* Cu3 Ti2 (I4/mmm), ε_biax = -0.5% in the (001) plane: r2SCAN (remark: doubtful) volume 13.6 Å³/atom [experiment: unstrained Cu3 Ti2 (I4/mmm): volume 13.77 Å³/atom (diffraction)]
* Co1 Hf4 Ni3 (Pmmm): r2SCAN density of electronic states g(E) within roughly 0.2 eV on either side of the Fermi level 0.883 states/eV per atom